Computed values

Compound	Symmetry	Case	Functional	Remark	Result	experiment
BeHg2Zn	No. 4	(001) face, 6.3 Å film	PW91	doubtful: it includes the strain energy of another functional's geometry	surface energy σ 0.22 J m-2	-
GeSi4C4Sn	No. 8	neutral native C interstitial (C_i), 30-atom cell, from the pure elements	TPSS	doubtful: it includes the strain energy of another functional's geometry	defect formation energy 2.77 eV	-
Ga3AsSb2	No. 119	(100) face, 8.4 Å film	HSE	-	E_vac − E_CBM 3.80 eV	-
CaF2	Fm-3m	-	GGA-PBE	-	calculated maximum gap around the Fermi energy 7.113 eV; calculated E_gap (HOMO-LUMO) 7.113 eV	band gap = 12.2 eV (fluorite, low temperature)
InGa2As3	No. 44	-	r2SCAN+D3(BJ)-ATM	-	enthalpy of formation -0.41 eV per atom	-
monoclinic cobalt monogermanide	-	(110) face, 3.6 Å film	GGA-PBE	-	work function 4.56 eV	-
germanium telluride (GeTe)	-	(100) slab, about 12 Å thick	GGA-PBEsol	-	E_vac − E_CBM 3.80 eV	-
zeta′-Au5Sn	-	In incorporated on the Sn sublattice (In_Sn), 1 in 4	LDA	doubtful: it includes the strain energy of another functional's geometry	substitution energy -0.15 eV	-
GeSnO4	Cmmm	(010) surface, 13.1 Å film	GGA-PBE	-	E_vac − E_VBM 7.40 eV	-
LaScIr4	No. 216	neutral missing La atom (V_La), 24-atom cell, from the pure elements	PET-OMAD-S (machine-learned potential)	-	defect formation energy 3.12 eV	-
α-PbO2-type tin dioxide	No. 60	(100) face, 9.6 Å film	HSE	-	calculated band gap 2.34 eV	SnO2 (Pbcn): band gap = 3.79 eV (film, (100) face, optical transmittance)
Li2AuP	P-3m1	neutral Au vacancy, under +1.2% of biaxial strain in the (0001) plane (on the ordered crystal's own axes), 72-atom cell, from the pure elements	RPBE+D3	doubtful: it includes the strain energy of another functional's geometry	defect formation energy 0.64 eV	-
zinc antimonite (ZnSb2O4)	No. 135	neutral Li interstitial (Li_i), 28-atom cell	GGA-PBE	-	calculated maximum gap around the Fermi energy 2.025 eV; calculated E_gap (HOMO-LUMO) 0.000 eV	-
CdSnCl6	-	sheet	HSE	-	E_vac − E_VBM 8.99 eV	-
GaSc2N3	No. 156	neutral missing Ga atom (V_Ga) (site 1 of 2), 36-atom cell, from the pure elements	GGA-PBE	-	defect formation energy 6.25 eV	-
3R-MoTe2	R3m	sheet, 3 layers	LDA	-	energy of cleavage 0.24 J m-2	-